Computed values

compound	symmetry	case	theory	mean atomic volume [Å³/atom]	measured
Pb<sub>2</sub>GeS<sub>4</sub>	P2<sub>1</sub>/c, No. 14	-	r2SCAN	26.6	volume = 25.22 Å³/atom (diffraction)
SnTe<sub>5</sub>	P2/m, No. 10	-	r2SCAN+rVV10	32.2	-
Ti<sub>3</sub>CuO	Cmcm, No. 63	-	r2SCAN+rVV10	12.9	-
Cu16Cd7GaO32	C2	no spin	r2SCAN+U	10.5	-
Hf7TaC8	Fm-3m	-	r2SCAN	12.3	-
kesterite Cu2ZnSnSe4	I-4	-	r2SCAN+rVV10	22.8	Cu2ZnSnSe4 (I-42m): volume = 22.93 Å³/atom (diffraction)
B3 magnesium sulfide	-	-	r2SCAN+rVV10	22.4	MgS (Fm-3m): volume = 17.61 Å³/atom (diffraction)
VMo<sub>7</sub>F<sub>48</sub>	Immm, No. 71	-	HSE06+D3	17.8	-
FeO₃Tl	Pnma, No. 62	-	r2SCAN+U	11.4	volume = 11.28 Å³/atom (diffraction)
nickel(II) telluride (NiTe)	R-3m, No. 166	-	r2SCAN+rVV10	21.0	NiTe (P63/mmc): volume = 18.45 Å³/atom (diffraction)
zinc-blende indium nitride	-	spin-paired calculation	r2SCAN+rVV10	15.5	InN (P63mc): volume = 15.39 Å³/atom (diffraction)
NdCrB<sub>4</sub>	Pbam, No. 55	-	r2SCAN+rVV10	10.5	-
Ba2Ga7Sn	P4mm	-	r2SCAN+rVV10	23.3	-
germanium (Ge)	-	-	HSE06	22.9	volume = 22.64 Å³/atom (298 K, diffraction)
Sc<sub>3</sub>Hf<sub>2</sub>Sb<sub>3</sub>	P6<sub>3</sub>/mcm, No. 193	-	r2SCAN+rVV10	22.2	-
V<sub>4</sub>BC<sub>2</sub>	Cmcm, No. 63	-	r2SCAN	9.8	-